crystal; space group; case; functional; result; observed
Ca4OS3; Pmn21; -; DFT-HSE06; "lattice parameter a 9.082 angstrom; cell parameter along the b axis 7.890 angstrom; unit-cell edge length c 5.639 angstrom; crystallographic density Dx 2.240 g/cm³; mean nearest-neighbour distance 2.436 angstrom; shortest center-to-vertex distance in the O coordination polyhedron 2.270 angstrom"; -
SrHfPd2; P4/mmm, #123; -; DFT-r2SCAN; "lattice parameter a 3.402 angstrom; unit-cell edge length c 7.487 angstrom; crystallographic density Dx 9.179 g/cm³; mean nearest-neighbour distance 2.933 angstrom"; -
InAlN2; Pmn2_1, #31; -; DFT-r2SCAN; "lattice parameter a 3.295 angstrom; cell parameter along the b axis 5.858 angstrom; unit-cell edge length c 5.281 angstrom; crystallographic density Dx 5.533 g/cm³; mean nearest-neighbour distance 1.946 angstrom"; -
Na2LiInBr2Cl4; P1, #1; uniaxially strained by -1.6% along [100]; DFT-r2SCAN; "lattice parameter a 6.606 angstrom; cell parameter along the b axis 6.734 angstrom; unit-cell edge length c 7.694 angstrom; crystallographic density Dx 2.958 g/cm³; mean nearest-neighbour distance 2.593 angstrom; shortest center-to-vertex distance in the Br coordination polyhedron 2.638 angstrom"; -
HfGeO4; Cmmm, #65; +2% (001) biaxial strain; DFT-r2SCAN; "lattice parameter a 6.616 angstrom; cell parameter along the b axis 6.756 angstrom; unit-cell edge length c 3.009 angstrom; crystallographic density Dx 7.782 g/cm³; mean nearest-neighbour distance 1.953 angstrom; shortest center-to-vertex distance in the O coordination polyhedron 1.925 angstrom"; -
Ge3Si2; R-3m, #166; +3% (0001) biaxial strain; DFT-r2SCAN; "lattice parameter a 4.059 angstrom; unit-cell edge length c 47.78 angstrom; crystallographic density Dx 4.005 g/cm³; mean nearest-neighbour distance 2.418 angstrom; shortest center-to-vertex distance in the Ge coordination polyhedron 2.401 angstrom; longest Ge–neighbour distance in the first coordination sphere 2.478 angstrom"; -
wolframite-type MgWO4; P2/c, #13; -; DFT-PBEsol; "lattice parameter a 4.693 angstrom; cell parameter along the b axis 5.684 angstrom; unit-cell edge length c 4.928 angstrom; crystallographic density Dx 6.876 g/cm³; mean nearest-neighbour distance 1.881 angstrom; β angle of the conventional unit cell 90.56 deg"; a = 4.689, b = 5.675, c = 4.928 Å (wolframite, powder x-ray diffraction, on the paper's own axes), density = 6.89 g/cm³
VFeF6; R-3, #148; +1% (0001) biaxial strain; DFT-PBEsol; "lattice parameter a 5.399 angstrom; crystallographic density Dx 3.284 g/cm³; mean nearest-neighbour distance 1.882 angstrom; shortest center-to-vertex distance in the F coordination polyhedron 1.870 angstrom; longest F–neighbour distance in the first coordination sphere 1.970 angstrom; strain along the (0001) plane normal -0.235 %"; -
TiV2Ga3; Cmmm, #65; uniaxially strained by +1.2% along [010]; DFT-r2SCAN; "lattice parameter a 3.766 angstrom; cell parameter along the b axis 11.44 angstrom; unit-cell edge length c 3.985 angstrom; crystallographic density Dx 6.945 g/cm³; mean nearest-neighbour distance 2.649 angstrom; shortest center-to-vertex distance in the Ga coordination polyhedron 2.657 angstrom"; -
Co4Pt5; I4/mmm, #139; -; DFT-PBEsol; "lattice parameter a 8.055 angstrom; unit-cell edge length c 3.671 angstrom; crystallographic density Dx 16.89 g/cm³; mean nearest-neighbour distance 2.585 angstrom"; -
In7P2As2Sb3; R3m; -2.4% uniaxial strain along [0001]; DFT-r2SCAN; "lattice parameter a 4.441 angstrom; unit-cell edge length c 74.04 angstrom; crystallographic density Dx 5.439 g/cm³; mean nearest-neighbour distance 2.641 angstrom; shortest center-to-vertex distance in the P coordination polyhedron 2.537 angstrom; longest P–neighbour distance in the first coordination sphere 2.655 angstrom"; -
In5NP2As2; R3m, #160; P = 3 GPa; DFT-r2SCAN; "lattice parameter a 4.052 angstrom; unit-cell edge length c 50.00 angstrom; crystallographic density Dx 5.604 g/cm³; mean nearest-neighbour distance 2.435 angstrom; shortest center-to-vertex distance in the In coordination polyhedron 2.148 angstrom; longest In–neighbour distance in the first coordination sphere 2.593 angstrom"; -
Ga2BiSbO8; Cmmm, #65; -; DFT-r2SCAN; "lattice parameter a 6.463 angstrom; cell parameter along the b axis 6.634 angstrom; unit-cell edge length c 6.288 angstrom; crystallographic density Dx 7.369 g/cm³; mean nearest-neighbour distance 1.991 angstrom"; -
SrGaInS4; P4/nbm; -; DFT-r2SCAN; "lattice parameter a 7.488 angstrom; unit-cell edge length c 6.206 angstrom; crystallographic density Dx 3.821 g/cm³; mean nearest-neighbour distance 2.474 angstrom"; -
SrNiTeO6; P312, #149; +3.6% (0001) biaxial strain; DFT-r2SCAN; "lattice parameter a 5.193 angstrom; unit-cell edge length c 5.280 angstrom; crystallographic density Dx 4.982 g/cm³; mean nearest-neighbour distance 1.984 angstrom; shortest center-to-vertex distance in the Sr coordination polyhedron 2.544 angstrom; longest Sr–neighbour distance in the first coordination sphere 2.544 angstrom"; -
AcHgO6I; P312; +3% biaxial strain in the (0001) plane; DFT-r2SCAN; "lattice parameter a 5.813 angstrom; unit-cell edge length c 4.940 angstrom; crystallographic density Dx 7.470 g/cm³; mean nearest-neighbour distance 2.029 angstrom; shortest center-to-vertex distance in the Hg coordination polyhedron 2.395 angstrom; longest Hg–neighbour distance in the first coordination sphere 2.395 angstrom"; -
CdAs2; I4_122, #98; uniaxially strained by +0.8% along [001]; DFT-HSE06; "lattice parameter a 8.038 angstrom; unit-cell edge length c 4.745 angstrom; crystallographic density Dx 5.681 g/cm³; mean nearest-neighbour distance 2.534 angstrom; shortest center-to-vertex distance in the Cd coordination polyhedron 2.731 angstrom; longest Cd–neighbour distance in the first coordination sphere 2.731 angstrom"; "unstrained CdAs2 (I4122): a = 7.954, c = 4.678 Å; unstrained CdAs2 (tetragonal, I4122): density = 5.88 g/cm³"
Al5P4As; I-4m2, #119; P = 4 GPa; DFT-r2SCAN; "lattice parameter a 3.846 angstrom; unit-cell edge length c 27.15 angstrom; crystallographic density Dx 2.759 g/cm³; mean nearest-neighbour distance 2.349 angstrom; shortest center-to-vertex distance in the Al coordination polyhedron 2.343 angstrom; longest Al–neighbour distance in the first coordination sphere 2.399 angstrom"; -
LiIrSe2; R-3m, #166; -; DFT-r2SCAN; "lattice parameter a 3.767 angstrom; unit-cell edge length c 18.21 angstrom; crystallographic density Dx 7.952 g/cm³; mean nearest-neighbour distance 2.589 angstrom; shortest center-to-vertex distance in the Li coordination polyhedron 2.801 angstrom; longest Li–neighbour distance in the first coordination sphere 2.801 angstrom"; -
HRhS2; Pmn21; -; r2SCAN+D3(BJ); "lattice parameter a 3.540 angstrom; cell parameter along the b axis 7.634 angstrom; unit-cell edge length c 4.627 angstrom; crystallographic density Dx 4.463 g/cm³; mean nearest-neighbour distance 1.846 angstrom"; -
Li; Im-3m; -; DFT-PBEsol; "lattice parameter a 3.435 angstrom; crystallographic density Dx 0.569 g/cm³; mean nearest-neighbour distance 2.975 angstrom; average distance between Li and its 8 nearest neighbours 2.975 angstrom"; a = 3.51 Å, density = 0.534 g/cm³ (specific gravity)
Lu2InSn3O6; C2/m; -; DFT-r2SCAN; "lattice parameter a 5.773 angstrom; cell parameter along the b axis 9.993 angstrom; unit-cell edge length c 7.061 angstrom; crystallographic density Dx 7.771 g/cm³; mean nearest-neighbour distance 2.228 angstrom; β angle of the conventional unit cell 105.8 deg"; -
HgZn3S4; Cm, #8; P = 2 GPa; DFT-HSE06; "lattice parameter a 14.41 angstrom; cell parameter along the b axis 3.870 angstrom; unit-cell edge length c 6.733 angstrom; crystallographic density Dx 5.239 g/cm³; mean nearest-neighbour distance 2.353 angstrom; shortest center-to-vertex distance in the Hg coordination polyhedron 2.487 angstrom"; -
pyrite-type GeN2; Pa-3, #205; P = 15 GPa; DFT-r2SCAN; "lattice parameter a 4.603 angstrom; crystallographic density Dx 6.855 g/cm³; mean nearest-neighbour distance 1.619 angstrom; shortest center-to-vertex distance in the Ge coordination polyhedron 1.975 angstrom; longest Ge–neighbour distance in the first coordination sphere 1.975 angstrom; dilatation ΔV/V -4.753 %"; GeN2 (Pa-3) at ambient pressure: a = 4.67 Å